Task: estimate the r2SCAN+U result for Mg2FeTaO6 (P21/m).
Answer: cell volume per atom 10.4 Å³/atom

Task: estimate the r2SCAN result for YAu₂In₂ (Pmmn).
Answer: cell volume per atom 23.3 Å³/atom

Q: What does r2SCAN give for Zn₁₂Sn (I4/mmm)?
A: The cell volume per atom is 15.6 Å³/atom.

Task: estimate the r2SCAN result for ZrNbN₂ (Pbcm).
Answer: cell volume per atom 11.3 Å³/atom

Q: What does r2SCAN+rVV10 give for Ag₂CuUCl₈ (P2/m)?
A: The cell volume per atom is 24.1 Å³/atom.

Q: What does r2SCAN give for CdPaPuO6 (P42nm)?
A: The cell volume per atom is 14.9 Å³/atom.

Q: What does r2SCAN give for Ca2Pt2P (C2/c)?
A: The cell volume per atom is 20.0 Å³/atom.

Q: What does r2SCAN give for Ca₃Pd₈Pt (R3̄m)?
A: The cell volume per atom is 18.3 Å³/atom.

Q: What does r2SCAN+rVV10 give for C₁₆H₁₅NO₃S₂ (P1̄)?
A: The cell volume per atom is 10.4 Å³/atom.

Task: estimate the r2SCAN result for Ca₄PtZn₃ (Pmm2).
Answer: cell volume per atom 25.2 Å³/atom

Task: estimate the r2SCAN result for Hf₃Cu₄Si₂ (P6̄2m).
Answer: cell volume per atom 14.9 Å³/atom

Q: What does r2SCAN+U give for FrFeMo₂O₈ (P3̄)?
A: The cell volume per atom is 19.0 Å³/atom.

Task: estimate the r2SCAN result for La₂RuZn₃ (R3̄m).
Answer: cell volume per atom 19.8 Å³/atom

Q: What does r2SCAN+rVV10 give for C₂H₈CdCl₃N (P2₁/c)?
A: The cell volume per atom is 12.2 Å³/atom.

Q: What does r2SCAN give for Pt₃Zn₇ (C2/m)?
A: The cell volume per atom is 14.1 Å³/atom.

Task: estimate the r2SCAN+U result for Mg14CoVO16 (Pmmm).
Answer: cell volume per atom 9.4 Å³/atom

Q: What does r2SCAN give for FrSbO(OH)₄ (P1̄)?
A: The cell volume per atom is 13.0 Å³/atom.

Task: estimate the r2SCAN+rVV10 result for Ni₅CoTe₁₂ (C2/m).
Answer: cell volume per atom 23.3 Å³/atom

Task: estimate the r2SCAN result for Ca₂Au₃ (Cmcm).
Answer: cell volume per atom 24.0 Å³/atom

Task: estimate the r2SCAN+U+rVV10 result for CuSeO₃ (C2/m).
Answer: cell volume per atom 13.8 Å³/atom
When CuSeO3 (P-1) is measured, the volume is 13.20 Å³/atom (diffraction).

Task: estimate the r2SCAN result for Sc₂Co₁₂As₇ (P6̄).
Answer: cell volume per atom 12.8 Å³/atom

Q: What does r2SCAN give for VRhPdAu (P4mm)?
A: The cell volume per atom is 15.0 Å³/atom.

Q: What does r2SCAN give for Y2Mg2Ag (I4/mmm)?
A: The cell volume per atom is 25.4 Å³/atom.

Task: estimate the r2SCAN+U result for Cs₂WBrF₆ (C2/m).
Answer: cell volume per atom 23.4 Å³/atom